DFT results

Task: estimate the HSE06+BSE result for monoclinic magnesium tantalate [C2/m].
Answer: E_B of the lowest-lying direct exciton 1.477 eV, photon energy of the first optically allowed exciton resonance 4.609 eV, absorption edge at α = 10 μm⁻¹ 4.985 eV, reflectance (589 nm) 11.80 % and index of refraction at 589 nm 2.046
Measurements on MgTa2O6 (P42/mnm) find a refractive index of 2.18 (along c, direct focusing in a polarizing microscope).